Formula; Space group; Case; Theory; Remark; Result; experiment
WRuN; P4/nmm; -2.4% uniaxial strain along [100]; DFT (LDA); -; density of states within about 0.2 eV of the Fermi level 0.724 states/eV per atom; -
PbGe7; P3m1; uniaxial strain ε = +1.2% along [1-100]; DFT-r2SCAN; -; density of states within about 0.2 eV of the Fermi level 0.117 states/eV per atom; -
LiC12; -; free-standing 2D crystal; DFT-PBEsol; -; density of states within about 0.2 eV of the Fermi level 0.168 states/eV per atom; -
WMo; C2/m; +1.5% [010] uniaxial strain, lateral dimensions fixed; DFT-PBEsol; -; "density of states within about 0.2 eV of the Fermi level 0.545 states/eV per atom; energy relative to the unstrained cell 5.007 meV/atom; uniaxial stress, positive in tension 7.005 GPa"; -
CuCoSeTe; -; sheet; rSCAN; -; "density of states within about 0.2 eV of the Fermi level 0.576 states/eV per atom; spin polarisation near the Fermi level -46.07 %; largest spin moment on one atom 2.082 μB"; -
TiS2; P-3m1; +3% (0001) biaxial strain; GFN1-xTB (tight binding); doubtful: it relaxed to a cell whose proportions differ from the given one's by over 8%; "density of states within about 0.2 eV of the Fermi level 0.463 states/eV per atom; mean Fermi velocity 0.968 10⁵ m/s; energy relative to the unstrained cell 12.33 meV/atom; mean in-plane stress, positive in tension 3.378 GPa"; -
BaNiSnTe4; I-4; +0.75% biaxial strain in the (001) plane; vdW-DF; -; density of states within about 0.2 eV of the Fermi level 0.434 states/eV per atom; -
Fe5CoPtNi; P4/mmm; uniaxial strain ε = +1.6% along [010]; DFT-r2SCAN; -; "density of states within about 0.2 eV of the Fermi level 0.811 states/eV per atom; spin polarisation near the Fermi level -64.14 %; largest spin moment on one atom 3.009 μB"; -
CoAg; P-3m1; -; DFT-PBEsol; -; "density of states within about 0.2 eV of the Fermi level 0.594 states/eV per atom; mean Fermi velocity 4.887 10⁵ m/s; spin polarisation near the Fermi level -47.76 %; largest spin moment on one atom 1.825 μB"; -
bcc Fe; -; -; RPBE; -; "density of states within about 0.2 eV of the Fermi level 1.031 states/eV per atom; mean Fermi velocity 3.598 10⁵ m/s; spin polarisation near the Fermi level 27.98 %; largest spin moment on one atom 2.366 μB; Drude plasma energy (mean over directions) 6.377 eV; resistivity times mean free path, ρλ (mean over directions) 5.743 10⁻¹⁶ Ω m²"; ordered moment = 2.18 μB (for Fe, spin moment, 3d plus 4s, neutron diffraction), plasma energy = 4.1 eV
PtNiAl2; P4/mmm; -; DFT-r2SCAN; -; "density of states within about 0.2 eV of the Fermi level 0.363 states/eV per atom; mean Fermi velocity 7.937 10⁵ m/s"; -
SmNiFeSn2; I-4m2; -; DFT-r2SCAN; -; "density of states within about 0.2 eV of the Fermi level 1.284 states/eV per atom; spin polarisation near the Fermi level 36.89 %; largest spin moment on one atom 5.325 μB"; -
NbMo; Cmmm; +3.6% shear deformation between [010] and [001]; SCAN; -; "density of states within about 0.2 eV of the Fermi level 0.606 states/eV per atom; mean Fermi velocity 7.714 10⁵ m/s; energy relative to the unstrained cell 8.536 meV/atom; shear stress 4.415 GPa"; -
Cr3GaO; Pm-3m; -; DFT-PBEsol; -; "density of states within about 0.2 eV of the Fermi level 0.961 states/eV per atom; shear modulus (Hill average) 121.8 GPa; Young's modulus (Hill average) 313.6 GPa; elastic constant C11 509.5 GPa; elastic constant C12 112.8 GPa; elastic constant C44 86.97 GPa"; -
W2N; I4_1/amd; -; DFT-r2SCAN; -; density of states within about 0.2 eV of the Fermi level 0.531 states/eV per atom; -
L10 FePt; P4/mmm; -0.8% biaxial strain in the (001) plane; WC; -; "density of states within about 0.2 eV of the Fermi level 0.624 states/eV per atom; mean Fermi velocity 5.188 10⁵ m/s; spin polarisation near the Fermi level -33.93 %; largest spin moment on one atom 2.804 μB; energy relative to the unstrained cell 1.982 meV/atom; mean in-plane stress, positive in tension -3.033 GPa"; FePt (P4/mmm): ordered moment = 2.8 μB (for Fe, by neutron diffraction, on a bulk sample)
TaZrS3Te; P3m1; fixed TaMoS3Te cell; PBE+D3(BJ); -; density of states within about 0.2 eV of the Fermi level 0.716 states/eV per atom; -
Sn2AsBr; Amm2; +1.5% uniaxial strain along [100]; rev-vdW-DF2; doubtful; density of states within about 0.2 eV of the Fermi level 0.116 states/eV per atom; -
SnCuO2; -; free-standing 2D crystal, uniaxially strained by +0.8% along a shortest lattice vector; DFT-PBE; doubtful; density of states within about 0.2 eV of the Fermi level 0.235 states/eV per atom; -
TaNbVC2; R3m; uniaxial strain ε = +1.5% along [0001]; DFT-PBE; -; "density of states within about 0.2 eV of the Fermi level 0.415 states/eV per atom; energy relative to the unstrained cell 3.070 meV/atom; uniaxial stress, positive in tension 5.301 GPa"; -
Cd2SSe; P4/mmm; -; DFT-PBEsol; doubtful; density of states within about 0.2 eV of the Fermi level 0.117 states/eV per atom; -
SnSi3Ge4; Cm; -1.5% (100) biaxial strain; GFN1-xTB (tight binding); -; density of states within about 0.2 eV of the Fermi level 0.078 states/eV per atom; -
NiVAs2; Pmn2_1; -; DFT-r2SCAN; -; "density of states within about 0.2 eV of the Fermi level 0.356 states/eV per atom; spin polarisation near the Fermi level -58.16 %; largest spin moment on one atom 1.173 μB"; -
In4C2Ge; R3m; -; rev-vdW-DF2; -; density of states within about 0.2 eV of the Fermi level 0.319 states/eV per atom; -
LaAl4; I4/mmm; -; PBE+D3(BJ); -; density of states within about 0.2 eV of the Fermi level 0.495 states/eV per atom; -
Ti2Nb; P-3m1; -; DFT-PBE; -; density of states within about 0.2 eV of the Fermi level 1.371 states/eV per atom; -
B2 CoFe; Pm-3m; +1% (001) biaxial strain; r2SCAN+rVV10; -; "density of states within about 0.2 eV of the Fermi level 0.327 states/eV per atom; mean Fermi velocity 6.886 10⁵ m/s; spin polarisation near the Fermi level -18.99 %; largest spin moment on one atom 3.050 μB"; unstrained CoFe (Pm-3m): ordered moment = 2.9 μB (for Fe)
Cu; Fm-3m; -; LAK; -; "density of states within about 0.2 eV of the Fermi level 0.290 states/eV per atom; mean Fermi velocity 11.45 10⁵ m/s; shear modulus (Hill average) 53.62 GPa; Young's modulus (Hill average) 142.9 GPa; elastic constant C11 171.6 GPa; elastic constant C12 128.0 GPa"; shear modulus = 48.3 GPa (293 K, isotropic aggregate), Young's modulus = 123 GPa (approximate), C11 = 168.4 GPa (cubic, single crystal, 298 K), C12 = 121.4 GPa (fcc)
VW3MoC4N; Cm; uniaxial strain ε = +0.75% along [100]; SCAN; -; density of states within about 0.2 eV of the Fermi level 0.150 states/eV per atom; -
WGeNi; I4mm; -; PW91; doubtful; density of states within about 0.2 eV of the Fermi level 0.245 states/eV per atom; -
Ir3Ga; Pm-3m; -; rev-vdW-DF2; -; "density of states within about 0.2 eV of the Fermi level 1.162 states/eV per atom; mean Fermi velocity 2.915 10⁵ m/s; shear modulus (Hill average) 86.90 GPa; Young's modulus (Hill average) 236.6 GPa; elastic constant C11 344.6 GPa; elastic constant C12 253.5 GPa"; -
Bi; P4/nmm; pressure: 3 GPa; DFT-PBE; -; "density of states within about 0.2 eV of the Fermi level 0.555 states/eV per atom; mean Fermi velocity 13.37 10⁵ m/s"; -